WC predicts that Ge_As in ordered In0.75Al0.25As0.25Sb0.75 in No. 38 (1 in every 4 substituted) (remark: doubtful: it includes the strain energy of another functional's geometry) has a substitutional energy of 0.96 eV.
N12 gives Te substituting for Se (site 3 of 4) in δ-GaSe in P63mc (1 in 24) a calculated widest gap in the density of states around EF of 0.908 eV and a calculated E_gap (HOMO-LUMO) of 0.908 eV. In experiments on GaSe (P63mc), the band gap is 3.5 eV (film, 1 layer, 77 K, scanning tunnelling spectroscopy).
r2SCAN predicts that a (010) slab of InAg3La3 in No. 2 (film thickness 11.2 Å) has an average nearest-neighbor distance of 2.952 Å, a vertical distance between the film's topmost and bottommost nuclei of 8.919 Å and a smallest interatomic separation of 2.714 Å.
r2SCAN predicts that a (100) slab of In2CuAsS2 in No. 119 (film thickness 8.1 Å) has an electron affinity of 4.50 eV.
HSE06 gives Ga_In (site 7 of 7) in In7P2As4Sb in No. 8 (1 in every 21 substituted) (remark: doubtful: it includes the strain energy of another functional's geometry) a substitutional energy of -0.08 eV.
EV93 predicts that the (110) surface of In2V2O7 in C2/m (15.4 Å film) has a maximum spin magnetic moment on a single atom of 0.987 Bohr magnetons.
HSE06 predicts that a (110) slab of Zn3NiZr4 in No. 123 (film thickness 9.2 Å) has a calculated energy band gap of 0.00 eV.
PET-MAD-S 1.6 (machine-learned potential) gives a (110) slab of In2CuPd3 in No. 123 (film thickness 6.9 Å) an E_surf of 1.00 J m⁻².
PBEsol+SOC gives FeCa3N3 in No. 63 an electronic DOS in a window of about ±0.4 eV centered on the Fermi energy of 0.456 states/eV per atom, a maximum spin magnetic moment on a single atom of 1.584 Bohr magnetons and a maximum on-site orbital magnetic moment (absolute value) of 0.025 Bohr magnetons.
r2SCAN predicts that a (110) film of ordered Zr0.5Ti0.5Pd (film thickness ~13 Å, plane indexed on the ordered lattice, Pt replacing the outermost Pd atoms) has an electronic DOS in a window of about ±0.2 eV centered on the Fermi energy of 0.873 states/eV per atom.
r2SCAN gives In_Sn in SnAg5Mg6 in No. 71 (1 in every 4 substituted) an average distance from the dopant site to its 14 nearest neighbors of 3.118 Å and a ΔV_atom/V_atom of -0.260 %.
HISS predicts that a (010) slab of Zn2MgTe3 in No. 36 (film thickness 11.4 Å) (remark: doubtful: it includes the strain energy of another functional's geometry) has an E_surf of 0.36 J m⁻².
PBEsol predicts that CaAu2Si2 in Fmmm has a volume per atom of 18.7 A^3/atom. As measured, CaAu2Si2 (I4/mmm) has a volume of 18.70 Å³/atom (diffraction).
SevenNet-l3i5 (machine-learned potential) gives Ir3Ca5S12 in No. 189 a polycrystalline shear modulus in the Voigt-Reuss-Hill approximation of 22.26 GPa, a VRH Young's modulus of 58.93 GPa, a C11 of 75.51 GPa, a C12 of 42.08 GPa, a C13 of 37.15 GPa and a C33 of 128.2 GPa.
r2SCAN predicts that Ag_Ca in C2A in No. 46 (1 in every 8 substituted) has a cell length a of 14.25 Å, a unit-cell edge length b of 5.420 Å, a unit-cell edge length c of 5.256 Å, an average distance from the dopant site to its 7 nearest neighbors of 2.431 Å and a ΔV_atom/V_atom of -0.028 %.
rMS-RPBEl gives Al_Si (4-fold site) in RuSrSi3 in No. 107 (1 in every 27 substituted) an electronic DOS in a window of about ±0.4 eV centered on the Fermi energy of 0.488 states/eV per atom.